First-principles data

crystal & space group & system & method & remark & highest-frequency Γ mode without LO–TO splitting [cm^-1] & experimental value \\
\hline
hexagonal close-packed lutecium & - & at 2 GPa & PBEsol & without LO-TO splitting & 134 & - \\
Ba2InVO6 & Fm-3m & - & SevenNet-l3i5 (machine-learned potential) & without LO-TO splitting & 725 & - \\
W2Mo & I4/mmm & - & EAM (force field) & without LO-TO splitting & 234 & - \\
wurtzite GaN & P63mc & -3% uniaxial strain along [0001] & PBEsol & without LO-TO splitting & 702 & unstrained GaN (P63mc): highest zone-centre phonon 692 cm⁻¹ (300 K, inelastic x-ray scattering) \\
δ′-NbN & P63/mmc & - & PET-OMAD-S (machine-learned potential) & without LO-TO splitting & 657 & - \\
HfZrB2 & P4/mmm & - & PBEsol & without LO-TO splitting & 557 & - \\
B2 RuAl & Pm-3m & at 2.5 GPa & PET-OMAD-S (machine-learned potential) & without LO-TO splitting & 324 & - \\
scandium indium gallium nitride (ScInGaN3) & #156 & - & PBEsol & without LO-TO splitting & 617 & - \\
cuprite (red copper oxide) & - & at 4 GPa & PBEsol & without LO-TO splitting & 686 & Cu2O (cuprite, Pn-3m) at ambient pressure: highest zone-centre phonon 605 cm⁻¹ (single crystal, infrared reflectance with Kramers-Kronig transformation) \\
B2 MgAg & Pm-3m & - & PBEsol & without LO-TO splitting & 210 & - \\
Ag-Al compound AgAl & #187 & - & PBEsol & without LO-TO splitting & 266 & - \\
Nowotny–Juza lithium zinc nitride & - & at 5 GPa & LDA & without LO-TO splitting & 523 & - \\
ordered AlAs0.5Sb0.5 & #115 & - & PET-OMat-S (machine-learned potential) & without LO-TO splitting & 349 & - \\
Ti-W-Ta-Al compound TiWTaAl & #216 & on the lattice of TiWMoAl & PET-OMAD-S (machine-learned potential) & without LO-TO splitting & 343 & - \\
alpha-Sn & Fd-3m & -3% biaxial strain in the (001) plane & MACE-MPA-0 (machine-learned potential) & without LO-TO splitting & 165 & Sn (alpha-Sn, diamond structure, Fd-3m): highest zone-centre phonon 197 cm⁻¹ (film, Raman spectroscopy) \\
zirconium antimonide (ZrSb) & #225 & - & LDA & without LO-TO splitting & 212 & - \\
khatyrkite (Al2Cu) & - & - & PET-OMAD-S (machine-learned potential) & without LO-TO splitting & 318 & - \\
γ-titanium monoaluminide & #123 & -3% biaxial strain in the (001) plane & PET-OMAD-S (machine-learned potential) & without LO-TO splitting & 301 & - \\
scandium indium aluminum nitride (ScInAlN3) & #156 & +2% uniaxial strain along [0001] & PBEsol & without LO-TO splitting & 653 & - \\
GaBP2 & #156 & +1.2% biaxial strain in the (0001) plane & PBEsol & without LO-TO splitting & 703 & - \\
c-boron monoarsenide & - & - & PET-MAD-S 1.6 (machine-learned potential) & without LO-TO splitting & 676 & highest zone-centre phonon 697.7 cm⁻¹ (zinc blende, single crystal, Raman spectroscopy) \\
ordered Cd0.5Hg0.5S0.5Se0.5 & #156 & - & PET-OMAD-S (machine-learned potential) & without LO-TO splitting & 246 & - \\
titanium tungsten nitride (TiWN) & #129 & - & PET-MAD-S 1.6 (machine-learned potential) & without LO-TO splitting & 553 & - \\
HfNb2CN2 & P-3m1 & - & PBEsol & without LO-TO splitting & 656 & - \\
Cd2PbS3 & I-4m2 & - & PBEsol & without LO-TO splitting & 271 & - \\
CaZnSbF & #129 & - & PBEsol & without LO-TO splitting & 267 & - \\
B2 caesium bromide & - & at 4 GPa & PBEsol & without LO-TO splitting & 105 & CsBr (Pm-3m) at ambient pressure: highest zone-centre phonon 76.39 cm⁻¹ (measured phonon dispersion) \\
cadmium zinc selenide (CdZn2Se3) & #119 & - & PBEsol & without LO-TO splitting & 220 & - \\
lithium borocarbide (LiBC) & #194 & at 6 GPa & PET-MAD-S 1.6 (machine-learned potential) & without LO-TO splitting & 1117 & LiBC (hexagonal layered, P63/mmc) at ambient pressure: highest zone-centre phonon 1174 cm⁻¹ (powder, 300 K, infrared reflectivity with oscillator fit) \\
B2 PdCu & Pm-3m & -2% uniaxial strain along [110] & r²SCAN & without LO-TO splitting & 222 & - \\
B2 VRu & #221 & - & MACE-MPA-0 (machine-learned potential) & without LO-TO splitting & 137 & - \\
fluorite CdF2 & Fm-3m & -3% uniaxial strain along [001] & PBEsol & without LO-TO splitting & 342 & unstrained CdF2 (Fm-3m): highest zone-centre phonon 315 cm⁻¹ (300 K, Raman scattering) \\